Simulation summary

According to PBEsol, ScB4N5 (R3m) has a hole conductivity effective mass (directional harmonic mean) of 0.749 m_e.
According to PBE, TiWC (Pna21) has a V/N of 12.6 Å³/atom.
According to PBE, CrNbS4 (P-6m2) (+1% biaxial strain in the (0001) plane) (remark: doubtful) has an average DOS within approximately ±0.2 eV of the Fermi level of 0.522 states/eV per atom.
According to SevenNet-l3i5+D3(BJ) (machine-learned potential), BaS2 (Cmce) has a total-energy difference E − E_I4/mmm of 2.05 meV atom⁻¹.
According to PBE, defect chalcopyrite In2HgSe4 ((001) plane strained biaxially by +1.5%) has a V/N of 31.0 Å³/atom. As measured, unstrained In2HgSe4 (I-4) has a volume of 28.00 Å³/atom (diffraction).
According to PBE, Ga4YN5 (R-3m) (remark: doubtful) has a hole conductivity effective mass (directional harmonic mean) of 0.972 m_e.
At the MACE-MPA-0+D3(BJ) (machine-learned potential) level, InAlAsSb (Pmm2) (+3.6% uniaxial strain along [001]) shows a V/N of 28.6 Å³/atom.
At the RPBE level, Hg5Ca (P6/mmm) shows a ΔHf of -0.15 eV atom⁻¹.
At the LAK level, alpha-Si3N4 ((0001) in-plane biaxial strain of +1%, no out-of-plane cell relaxation) shows a theoretical band-gap energy of 5.60 eV. In experiments on unstrained Si3N4 (P31c), the optical gap is 5.6 eV (powder, diffuse reflectance edge).
According to MACE-MPA-0 (machine-learned potential), Zn5Mg3O8 (Pm) has a V/N of 12.3 Å³/atom.
At the PBE+D3(BJ) level, Sn5O6 (P21/c) shows a shortest Sn–neighbor distance in the first coordination shell of 2.088 Å and a longest Sn–X distance (X = first-shell neighbor) of 2.156 Å.
According to rev-vdW-DF2, Ni3GeO4 (Cm) (uniaxially strained by -1% along [001]) has an average DOS within approximately ±0.2 eV of the Fermi level of 0.448 states/eV per atom, a spin polarization near the Fermi level of -26.49 %, a max. atomic spin moment ms of 1.421 μB, an energy relative to the unstrained structure of 0.473 meV atom⁻¹ and a σ (uniaxial, tension positive) of -1.335 GPa.